When V2O5 (orthorhombic layered (Pmmn)) is measured, the optical gap is 2.3 eV (single crystal, 300 K, transmission EELS). Within r²SCAN+rVV10, monoclinic vanadium pentoxide (V$_2$O$_5$) [C2/m] is found to have a calculated VBM–CBM gap of 2.37 eV.
Na3GaF6 [R-3] was studied in r²SCAN+rVV10, where its average volume per atom equals 12.3 A^3/atom.
Within HSE06 hybrid DFT, rhombohedral lead(II) arsenate (Pb$_3$(AsO$_4$)$_2$) [R$\bar{3}$m] is found to have a calculated direct gap E$_g$^dir of 4.40 eV.
Within r2SCAN meta-GGA, orthorhombic cesium cobalt sulfide CsCo$_3$S$_4$ [Ima2] is found to have a magnetization M of 0.00 Bohr magnetons per atom.
Within r2SCAN meta-GGA, Cd2B2O5 [Pnn2] is found to have a magnetization M of 0.00 Bohr magnetons per atom.
rhombohedral Ca-Co-Ni compound Ca$_3$Co$_2$Ni$_7$ [R$\bar{3}$m] was studied in r2SCAN meta-GGA, where its magnetization M equals 0.51 Bohr magnetons per atom.
Within r2SCAN meta-GGA, orthorhombic hafnium osmium phosphide Hf$_4$Os$_5$P$_3$ [Amm2] is found to have a calculated density of 15.19 g cm⁻³, a decomposition energy (negative if stable) of 359 meV atom⁻¹, an atomisation energy per atom of 6.85 eV/atom and an electronic density of states at the Fermi level N(E$_F$) of 0.61 per eV per atom.
Within GGA-PBEsol, cubic Ta-Re-Tc compound Ta$_2$ReTc [Fm$\bar{3}$m] is found to have an average volume per atom of 15.8 A^3/atom.